First-principles data

monoclinic Tl₂Hg₃S₄ [C2, No. 5] by HSE06 → calculated VBM–CBM gap 2.3 eV; vs experiment: Tl2Hg3S4 (C2/c): optical gap 2.05 eV (at an unstated temperature)
Fe3CoP2 [Pmc21] by PBE → maximum magnetic moment on an individual atom 1.65 μ_B, spontaneous magnetization 0.70 T, abs((N_↑ − N_↓)/(N_↑ + N_↓)) at E_F 19 %, FM stabilisation energy against the most favourable competing order 95 meV per magnetic atom
hexagonal CaCuBi [P6₃mc, No. 186] by r2SCAN+rVV10 → modulus of rigidity 27 GPa, elastic modulus (E) 65 GPa
Ni4As3P5 [R3] by PBEsol → density 6.08 g/cm^3, electronic DOS g(E_F) 0.18 per eV per atom